First-principles data

formula & symmetry & system & method & remark & result & measured \\
\hline
BiTe₂ & C2/m, monoclinic & - & DFT (PBEsol) & - & density of states N(E) averaged over approximately EF ± 0.2 eV 0.440 states/eV per atom & - \\
LaMnGe & Pmmn, orthorhombic & parallel spins & r2SCAN meta-GGA & doubtful: it relaxed to a cell whose proportions differ from the given one's by over 8% & atomic volume 23 Å3/atom & - \\
hcp Ru & P6₃/mmc, hexagonal & [11̄00], [0001] shear strain component = +2.25% & BEEF-vdW & - & calculated energy gap 0.0 eV & unstrained Ru (P63/mmc): band gap 0 eV (a metal, no gap) \\
C₆H₆IP & P2₁/m, monoclinic & - & PET-MAD-S 1.6+D3(BJ) (machine-learned potential) & - & lowest q = 0 optical phonon frequency ν_opt (minus sign if imaginary) 21.98 cm-1 & - \\
KAgMnCl₆ & P312, trigonal & - & DFT (PBEsol) & doubtful & hole effective mass (harmonic mean over directions) 3.214 m₀ & - \\
NbMoCo & P3m1, trigonal & - & MACE-MPA-0 (machine-learned potential) & - & lowest q = 0 optical phonon frequency ν_opt (minus sign if imaginary) 55.74 cm-1 & - \\
BaCaTi2O6 & Pmm2 & - & HSE06 hybrid DFT & - & calculated density 5.030 g/cm^3; mean nearest-neighbor separation 2.011 Å; cell parameter a 3.879 Å; cell length b 5.573 Å; unit-cell parameter c 5.637 Å; Ca-site bond length averaged over the 12 nearest neighbours 2.777 Å & - \\
Li₂BaSnSTeSe₂ & Cm, monoclinic & - & HSE06 hybrid DFT & - & calculated minimum direct band gap 2.309 eV & - \\
In₃Ga₂P₂As₃ & Imm2, orthorhombic & (010) biaxial strain, ε = -1.2% & PET-OMat-S (machine-learned potential) & - & energy difference ΔE with respect to the unstrained lattice 2.877 meV atom⁻¹; half-trace of the in-plane stress tensor (compression negative) -1.467 GPa & - \\
W7Ni & I4/mmm & - & EAM (force field) & without LO-TO splitting & highest Γ-point phonon frequency 226 cm-1 & - \\
Sr₅Pd & P4/mmm, tetragonal & - & HSE06 hybrid DFT & without LO-TO splitting & highest Γ-point phonon frequency 130 cm-1 & - \\
Mn₃Fe₂Co₂ & Fmmm, orthorhombic & - & DFT (PBEsol) & - & atomic volume 11 Å3/atom & - \\
Sn₃SiS₄Se₄ & P2/m, monoclinic & (100) biaxial strain, ε = -0.75% & HSE06+D3 & - & atomic volume 24 Å3/atom & - \\
Al₅InNP₃As₂ & Pm, monoclinic & - & DFT (PBEsol) & - & enthalpy of formation -0.4 eV/atom & - \\
PbMgSe₂ & Pmc2₁, orthorhombic & - & DFT (PBEsol) & doubtful & hole effective mass (harmonic mean over directions) 1.371 m₀ & - \\
ScPtAuCu & Pmmm, orthorhombic & - & optB88-vdW & - & density of states N(E) averaged over approximately EF ± 0.2 eV 0.706 states/eV per atom; average electron speed at the Fermi level 3.610 10⁵ m/s & - \\